Formula  Symmetry  System  Method  Result  measured
Ag1 Co1 Ni5  R3m, no. 160  on the lattice of CoAgCu5  DFT (PBEsol)  net magnetic moment 0.7 μB per atom  -
TiCu2  Cmcm  +1.5% uniaxial strain along [001]  DFT (LDA)  theoretical band gap 0.0 eV  -
RbNaCdTe2  P2/m  -  MACE-MPA-0 (machine-learned potential)  energy relative to the I-4m2 order -14.92 meV/atom  -
LaNiNb2O7Cl  P4/mmm  -  DFT (PBEsol)  density of states within about 0.4 eV of the Fermi level 0.268 states/eV per atom; spin polarisation near the Fermi level -34.50 %; largest spin moment on one atom 0.473 μB  -
Ca2 O4 Sn1  Pbam, no. 55  +1.5% biaxial strain in the (001) plane  DFT (r2SCAN)  volume 13 Å³ per atom  unstrained Ca2 O4 Sn1 (Pbam): volume 13.02 Å³/atom (diffraction)
Ag1 Au2 Cs1 Se2  C2/m, no. 12  -1.6% biaxial strain in the (001) plane  hybrid DFT (HSE06)  lattice constant a 10.15 Å; lattice constant b 6.461 Å; lattice constant c 6.369 Å; density 6.327 g/cm³; mean distance to the nearest neighbour 2.680 Å; shortest distance from Ag to its first shell of neighbours 2.536 Å  -
Co2Pt2NiAl  C2/m  -  PET-OMat-S (machine-learned potential)  lowest optical phonon at the zone centre (negative if imaginary) 101.2 cm⁻¹  -
S1 Te3 V1 W1  P3m1, no. 156  -  r2SCAN+rVV10  volume 24 Å³ per atom  -